Computed values

Compound; Symmetry; experiment; Functional; Remark; Result
Pd8InAl2; C2/m; -; r2SCAN meta-GGA; metallic, and in good metals electrons carry most of the heat; "B/G ratio 3.47; longitudinal sound velocity vL 4.70 km s⁻¹; shear-wave speed cs 2.15 km s⁻¹; average acoustic velocity 2.42 km s⁻¹; TD 292 K; lower limit of lattice thermal conductivity 0.82 W/m·K"
Ti2Nb3Ru; P63/mmc; -; r2SCAN meta-GGA; -; "wavelength at the reflectance minimum 450 nm; reflectivity at the dip 54 %"
C₃H₁₂N₁₂O₂; P1̄, No. 2; -; r2SCAN+SOC; -; r²SCAN bandgap including SOC 3.51 eV
RuO₂F₂; P4₁2₁2, No. 92; -; r2SCAN meta-GGA; -; "number of 4d electrons per ruthenium atom in filled states 5.4; DOS-weighted average of E − EF over occupied Ru 4d states -5.13 eV; number of 2p electrons per oxygen atom in filled states 4.6; DOS-weighted average of E − EF over occupied O 2p states -4.08 eV; number of 2p electrons per fluorine atom in filled states 5.4; DOS-weighted average of E − EF over occupied F 2p states -3.06 eV"
SrTi(AsO₄)₂; P3̄, No. 147; -; r2SCAN meta-GGA; -; "basal-plane hole effective mass 2.3 mₑ; c-axis hole mass mh,c 5.3 mₑ"
GdBi₄O₈; Cm, No. 8; -; r2SCAN meta-GGA; -; density ρ 8.75 g/cm³
AgCr₅S₈; P2₁/m, No. 11; -; r2SCAN shifted to the HSE06 gap; -; "refractive index (589 nm, 20° from c) 3.73; RI at 589 nm (along b) 3.92; refractive index at 589 nm in a direction 27° from the a axis 4.04"
molybdenum sulfide selenide (MoSeS); P3̄m1, No. 164; MoSeS (P3m1): optical gap 1.68 eV (film, 1 layer, photoluminescence); GW (G0W0@r2SCAN); -; "calculated min. direct gap 1.87 eV; quasiparticle residue at the top of the valence band 0.74; Z factor at the conduction band edge 0.76; bandgap calculated with spin–orbit coupling (SOC) 1.18 eV; calculated minimum direct band gap with spin-orbit coupling 1.82 eV"
Tl₄Tb₃ErS₈; R3̄m, No. 166; -; r2SCAN+rVV10; -; "m*_DOS (electrons) 2.0 mₑ; effective DOS Nc (T = 300 K) 7.1e+19 per cm³; CB1–CB2 separation 0.00 eV; hole effective mass 0.36 mₑ; density-of-states mass md* for holes 0.40 mₑ; NV (300 K) 6.3e+18 per cm³"
EuCo₂(AsO₄)₂; R3̄, No. 148; -; r2SCAN+U; -; "elastic shear modulus 41.9 GPa; E-modulus 106 GPa; Poisson's ratio σ 0.27; density ρ 5.75 g/cm³; bulk modulus B 65.2 GPa; AU 0.88"
CdH₂SeBr₂; Cmc2₁, No. 36; -; r2SCAN+rVV10; -; "mean atoms-in-molecules (AIM) basin volume for Cd 18.8 Å3; mean atoms-in-molecules (AIM) basin volume for H 6.4 Å3; mean atoms-in-molecules (AIM) basin volume for Se 29.7 Å3; mean atoms-in-molecules (AIM) basin volume for Br 37.0 Å3"
MgGe(BO3)2; R-3; -; r2SCAN meta-GGA; -; "basal-plane hole effective mass 2.1 mₑ; c-axis hole mass mh,c 3.1 mₑ"
Sr2MgAg4Al3; P-4m2; -; r2SCAN meta-GGA; -; "first-neighbor distance r(Ag–Al) 2.62 Å; first-neighbor distance r(Mg–Ag) 2.74 Å; first-neighbor distance r(Sr–Ag) 3.48 Å"
K₂TlFeF₆; P2₁/c, No. 14; -; r2SCAN+U; -; "hole effective mass along the b axis 1.5 mₑ; hole band mass in a direction inclined at 11° to [100] 2.0 mₑ; hole effective mass at 11° from the normal to the ab plane 3.0 mₑ"
AgB2S4O16; P-1; -; HSE06 hybrid DFT; -; calculated min. direct gap 2.55 eV
AcCuIO₆; C2, No. 5; -; r2SCAN meta-GGA; -; "magnitude of the Cu spin magnetic moment with spin-orbit coupling 0.69 μB; spin contribution to the total magnetic moment with SOC 1.00 μB per formula unit"
ScH₂Br; R3̄m, No. 166; -; r2SCAN+rVV10; -; "basal-plane hole effective mass 0.072 mₑ; c-axis hole mass mh,c 16 mₑ"
Mg₂Au₄Sn; C2/m, No. 12; -; r2SCAN meta-GGA; -; formation enthalpy -0.36 eV per atom
SrCa₅Bi₆; P2/m, No. 10; -; r2SCAN+rVV10; -; "interband contribution to ε2 at 0.5 eV 9.9; interband contribution to ε2 at 0.75 eV 6.2; interband contribution to ε2 at 1 eV 57; interband contribution to ε2 at 1.25 eV 25; interband contribution to ε2 at 1.5 eV 11; interband contribution to ε2 at 2 eV 8.6"
BaIrGe₂; Cmcm, No. 63; -; r2SCAN meta-GGA; -; formation enthalpy -0.61 eV per atom
TiVWCr; F-43m; -; r2SCAN meta-GGA; -; "L* value 79; CIE 1976 a* coordinate -2; CIELAB b* (+ yellow, − blue) -1; C* (CIELAB color) 2"
Ti₂FeGa₂; I4₁/amd, No. 141; -; r2SCAN meta-GGA; -; "number of 3d electrons per titanium atom in filled states 2.9; DOS-weighted average of E − EF over occupied Ti 3d states -1.84 eV; number of 3d electrons per iron atom in filled states 7.0; DOS-weighted average of E − EF over occupied Fe 3d states -1.77 eV; number of 4s electrons per gallium atom in filled states 1.2; DOS-weighted average of E − EF over occupied Ga 4s states -7.03 eV"
C₁₈H₁₄ClN₃O₃; P1̄, No. 2; -; r2SCAN+rVV10 shifted to the HSE06 gap; -; "direct absorption edge (α = 1 μm⁻¹) 4.24 eV; calculated onset–gap separation (E_onset − E_gap) 0.06 eV; direct absorption edge (α = 10 μm⁻¹) 4.51 eV; α_dir(589 nm) 0.00 per μm; ideal solar cell efficiency for a 0.5 μm thick absorber with direct absorption only 0.0 %"
DyPaMoO6; P42nm; -; r2SCAN meta-GGA; -; "first-neighbor distance r(Mo–O) 2.03 Å; first-neighbor distance r(Pa–O) 2.16 Å; first-neighbor distance r(Dy–O) 2.23 Å"
BaMn₂AmO₅; P4/mmm, No. 123; -; r2SCAN+U; -; magnetic moment per atom 0.66 μ_B/atom
Zr3Fe7B2; R-3m; -; r2SCAN meta-GGA; -; calculated VBM–CBM gap 0.00 eV
K₂EuF₅; Pnma, No. 62; -; r2SCAN meta-GGA; -; magnetic moment per atom 0.00 μ_B/atom
La₅Au; P4/mmm, No. 123; -; r2SCAN meta-GGA; -; "elastic shear modulus 17.4 GPa; E-modulus 44.4 GPa; Poisson's ratio σ 0.28; density ρ 7.13 g/cm³; bulk modulus B 33.3 GPa; AU 1.3"
Hf₃MnFe₈; R3m, No. 160; -; r2SCAN meta-GGA; -; bandgap calculated with spin–orbit coupling (SOC) 0.00 eV
KCrF6; R-3; -; r2SCAN+U; -; mean atomic volume 13.8 Å3/atom
WMoCr14; P4/mmm; -; r2SCAN meta-GGA; -; "plasma frequency ωp 2.33 eV; root mean square (RMS) electron velocity on the Fermi surface 4.19 ×10⁵ m/s; ρλ 41.4 ×10⁻¹⁶ Ω m²; smallest principal plasma frequency 2.30 eV; plasma frequency along the direction where it is highest 2.34 eV; resistivity × MFP along the best axis 40.5 ×10⁻¹⁶ Ω m²"
NiZn2In; Cmcm; -; r2SCAN meta-GGA; -; "Ni 3d partial density of states at the Fermi level per eV per Ni atom 0.32; Zn 3d partial density of states at the Fermi level per eV per Zn atom 0.007; In 5s partial density of states at the Fermi level per eV per In atom 0.048; In 5p partial density of states at the Fermi level per eV per In atom 0.37"